First-principles data

At the r2SCAN+rVV10, harmonic level, Cd2Sn2SbAs3 (C2) shows a lowest r2SCAN phonon frequency at zone-boundary points q = G/2 (negative if imaginary) of 34 1/cm, a highest Γ-point phonon frequency without LO-TO splitting (r2SCAN) of 226 1/cm, a lowest zone-center optical phonon frequency from r2SCAN (imaginary modes shown as negative) of 38 1/cm, an average phonon frequency ⟨ω⟩ calculated with r2SCAN of 134 1/cm, a r2SCAN-calculated energy of zero-point motion of 25.0 meV per atom and an upper edge divided by lower edge of the lowest-frequency gap in the r2SCAN phonon spectrum (set to 1 without a gap) of 1.
At the r2SCAN+rVV10, harmonic level, BaSe3 (P-421m) shows a lowest r2SCAN phonon frequency at zone-boundary points q = G/2 (negative if imaginary) of 33 1/cm, a highest Γ-point phonon frequency without LO-TO splitting (r2SCAN) of 253 1/cm, a lowest zone-center optical phonon frequency from r2SCAN (imaginary modes shown as negative) of 63 1/cm, an average phonon frequency ⟨ω⟩ calculated with r2SCAN of 117 1/cm, a r2SCAN-calculated energy of zero-point motion of 21.8 meV per atom and an upper bound of the lowest-frequency phonon gap divided by its lower bound (r²SCAN including dispersion interactions, 1 without a gap) of 1.633.
At the r2SCAN+rVV10, harmonic level, TeSe3O (P1) shows a lowest r2SCAN phonon frequency at zone-boundary points q = G/2 (negative if imaginary) of 3 1/cm, a highest Γ-point phonon frequency without LO-TO splitting (r2SCAN) of 641 1/cm, a lowest zone-center optical phonon frequency from r2SCAN (imaginary modes shown as negative) of 39 1/cm, an average phonon frequency ⟨ω⟩ calculated with r2SCAN of 183 1/cm, a r2SCAN-calculated energy of zero-point motion of 34.1 meV per atom and an upper edge divided by lower edge of the lowest-frequency gap in the r2SCAN phonon spectrum (set to 1 without a gap) of 1.03.
According to r2SCAN+rVV10, harmonic, HgZn3Te4 (Pmn21) has a lowest r2SCAN phonon frequency at zone-boundary points q = G/2 (negative if imaginary) of 25 1/cm, a highest Γ-point phonon frequency without LO-TO splitting (r2SCAN) of 188 1/cm, a lowest zone-center optical phonon frequency from r2SCAN (imaginary modes shown as negative) of 26 1/cm, an average phonon frequency ⟨ω⟩ calculated with r2SCAN of 117 1/cm, a r2SCAN-calculated energy of zero-point motion of 21.8 meV per atom and an upper edge divided by lower edge of the lowest-frequency gap in the r2SCAN phonon spectrum (set to 1 without a gap) of 1.13.
According to r2SCAN+rVV10, harmonic, PdSbAs (Pmn2_1) has a lowest r2SCAN phonon frequency at zone-boundary points q = G/2 (negative if imaginary) of 54 1/cm, a highest Γ-point phonon frequency without LO-TO splitting (r2SCAN) of 229 1/cm, a lowest zone-center optical phonon frequency from r2SCAN (imaginary modes shown as negative) of 84 1/cm, an average phonon frequency ⟨ω⟩ calculated with r2SCAN of 155 1/cm, a r2SCAN-calculated energy of zero-point motion of 28.8 meV per atom and an upper edge divided by lower edge of the lowest-frequency gap in the r2SCAN phonon spectrum (set to 1 without a gap) of 1.
According to r2SCAN+rVV10, harmonic, La5Zn2O2 (Ima2) has a lowest r2SCAN phonon frequency at zone-boundary points q = G/2 (negative if imaginary) of 17 1/cm, a highest Γ-point phonon frequency without LO-TO splitting (r2SCAN) of 400 1/cm, a lowest zone-center optical phonon frequency from r2SCAN (imaginary modes shown as negative) of 25 1/cm, an average phonon frequency ⟨ω⟩ calculated with r2SCAN of 144 1/cm, a r2SCAN-calculated energy of zero-point motion of 26.9 meV per atom and an upper edge divided by lower edge of the lowest-frequency gap in the r2SCAN phonon spectrum (set to 1 without a gap) of 1.1.
According to r2SCAN+rVV10, harmonic, 3R-tantalum disulfide has a lowest r2SCAN phonon frequency at zone-boundary points q = G/2 (negative if imaginary) of -89 1/cm, a highest Γ-point phonon frequency without LO-TO splitting (r2SCAN) of 405 1/cm, a lowest zone-center optical phonon frequency from r2SCAN (imaginary modes shown as negative) of 231 1/cm, an ω_max (r2SCAN) of 405 1/cm and a largest imaginary phonon frequency from dispersion-corrected r2SCAN (given as negative, 0 if none) of -89 1/cm. Experimentally, TaS2 (2H, P63/mmc) has a highest zone-centre phonon of 400 cm⁻¹ (Raman spectroscopy).
At the r2SCAN+rVV10, harmonic level, Na2PtTe2 (Cmc21) shows a lowest r2SCAN phonon frequency at zone-boundary points q = G/2 (negative if imaginary) of 12 1/cm, a highest Γ-point phonon frequency without LO-TO splitting (r2SCAN) of 200 1/cm, a lowest zone-center optical phonon frequency from r2SCAN (imaginary modes shown as negative) of 18 1/cm, an average phonon frequency ⟨ω⟩ calculated with r2SCAN of 117 1/cm, a r2SCAN-calculated energy of zero-point motion of 21.8 meV per atom and an upper edge divided by lower edge of the lowest-frequency gap in the r2SCAN phonon spectrum (set to 1 without a gap) of 1.
According to r2SCAN+rVV10, harmonic, Ga4SbAs3 (P-43m) has a lowest r2SCAN phonon frequency at zone-boundary points q = G/2 (negative if imaginary) of 53 1/cm, a highest Γ-point phonon frequency without LO-TO splitting (r2SCAN) of 256 1/cm, a lowest zone-center optical phonon frequency from r2SCAN (imaginary modes shown as negative) of 71 1/cm, an average phonon frequency ⟨ω⟩ calculated with r2SCAN of 172 1/cm, a r2SCAN-calculated energy of zero-point motion of 32.1 meV per atom and an upper edge divided by lower edge of the lowest-frequency gap in the r2SCAN phonon spectrum (set to 1 without a gap) of 1.
According to r2SCAN+rVV10, harmonic, ZnTeO4 (P2/c) has a lowest r2SCAN phonon frequency at zone-boundary points q = G/2 (negative if imaginary) of 82 1/cm, a highest Γ-point phonon frequency without LO-TO splitting (r2SCAN) of 795 1/cm, a lowest zone-center optical phonon frequency from r2SCAN (imaginary modes shown as negative) of 121 1/cm, an average phonon frequency ⟨ω⟩ calculated with r2SCAN of 385 1/cm, a r2SCAN-calculated energy of zero-point motion of 71.6 meV per atom and an upper edge divided by lower edge of the lowest-frequency gap in the r2SCAN phonon spectrum (set to 1 without a gap) of 1.02.